At the AM05 level, tetragonal Ru4V3Ti (P4/mmm, #123) shows a density of states within about 0.2 eV of the Fermi energy of 1.322 states/eV per atom. At the BEEF-vdW level, orthorhombic AlBAsSb (Pmm2, #25) shows a density of states within about 0.2 eV of the Fermi energy of 0.056 states/eV per atom. According to GGA-PBEsol, tetragonal Ir2RhTa (P4/mmm, #123) has a density of states within about 0.2 eV of the Fermi energy of 0.395 states/eV per atom, a mean carrier speed at the Fermi energy of 6.058 10⁵ m/s, a Hill shear modulus of 207.4 GPa, a Young's modulus (Voigt–Reuss–Hill average) of 516.5 GPa, an elastic tensor component C11 of 547.8 GPa and an elastic tensor component C12 of 220.3 GPa. According to r²SCAN, tetragonal Pd3CaB (P4mm, #99) has a density of states within about 0.2 eV of the Fermi energy of 0.340 states/eV per atom. At the r²SCAN level, gamma′-tetracobalt nitride (uniaxial [111] strain of +1%) shows a density of states within about 0.2 eV of the Fermi energy of 0.897 states/eV per atom, a spin polarization ratio near the Fermi energy of -77.73 %, a largest local magnetic moment (spin contribution) of 2.102 μ_B, an energy difference ΔE with respect to the unstrained lattice of -0.231 meV per atom and a uniaxial stress σ (positive in tension) of 0.765 GPa. When Co4N (Pm-3m) is measured, the ordered moment is 1.43 μB (film, for Co, 300 K, XMCD). According to DFT-LDA, Cu5Sn (R32) has a density of states within about 0.2 eV of the Fermi energy of 0.275 states/eV per atom. At the r2SCAN+rVV10 level, tetragonal Pt8Co (I4/mmm, #139) ((001)-plane biaxial strain: -0.75%) shows a density of states within about 0.2 eV of the Fermi energy of 1.021 states/eV per atom, a spin polarization ratio near the Fermi energy of -17.18 %, a largest local magnetic moment (spin contribution) of 2.330 μ_B, an energy difference ΔE with respect to the unstrained lattice of 1.485 meV per atom and a direction-averaged in-plane stress σ_ip (positive for tension) of -2.295 GPa. At the mBEEF level, HfAgGe (P-6m2) shows a density of states within about 0.2 eV of the Fermi energy of 0.508 states/eV per atom. According to r²SCAN, tetragonal CuRh2Nb (P4/mmm, #123) has a density of states within about 0.2 eV of the Fermi energy of 0.233 states/eV per atom, a mean carrier speed at the Fermi energy of 5.133 10⁵ m/s, a direction-averaged Drude plasma frequency of 3.768 eV, a bare in-plane plasma frequency ω_p,ab of 3.896 eV, a c-axis Drude plasma frequency of 3.498 eV and a ρ × λ (directional average) of 22.47 10⁻¹⁶ Ω m². At the vdW-DF2 level, orthorhombic W4C3 (Cmmm, #65) shows a density of states within about 0.2 eV of the Fermi energy of 0.360 states/eV per atom. At the OFR2 level, delafossite PdCoO2 (R-3m) (+1.2% shear strain between [11-20] and [0001]) shows a density of states within about 0.2 eV of the Fermi energy of 0.163 states/eV per atom and a mean carrier speed at the Fermi energy of 5.192 10⁵ m/s. According to HSE, cubic InV3 (Pm-3n, #223) (constrained to the Ta3In lattice) has a density of states within about 0.2 eV of the Fermi energy of 0.392 states/eV per atom, a spin polarization ratio near the Fermi energy of -14.05 % and a largest local magnetic moment (spin contribution) of 1.306 μ_B. At the GGA-PBEsol level, orthorhombic Cu2V (Immm, #71) shows a density of states within about 0.2 eV of the Fermi energy of 0.679 states/eV per atom, a mean carrier speed at the Fermi energy of 2.599 10⁵ m/s, a Hill shear modulus of 53.00 GPa, a Young's modulus (Voigt–Reuss–Hill average) of 145.2 GPa, a ν (Hill average) of 0.370 and a polycrystalline longitudinal elastic wave velocity v_l of 5.552 km s⁻¹. At the r²SCAN level, hexagonal CuPdEu2P2 (P-6m2, #187) (constrained to the Ca2PdCuP2 lattice) shows a density of states within about 0.2 eV of the Fermi energy of 1.729 states/eV per atom, a spin polarization ratio near the Fermi energy of 94.09 % and a largest local magnetic moment (spin contribution) of 6.756 μ_B. According to GGA-PBEsol, TaNbGe (Fmmm) (+2% uniaxial strain along [001], other dimensions held) has a density of states within about 0.2 eV of the Fermi energy of 0.673 states/eV per atom, an energy difference ΔE with respect to the unstrained lattice of 7.002 meV per atom and a uniaxial stress σ (positive in tension) of 6.516 GPa. According to rMS-RPBEl, HfCoZn (Cmcm) (+1.5% uniaxial strain along [100]) has a density of states within about 0.2 eV of the Fermi energy of 0.539 states/eV per atom, an energy difference ΔE with respect to the unstrained lattice of 1.535 meV per atom and a uniaxial stress σ (positive in tension) of 2.634 GPa.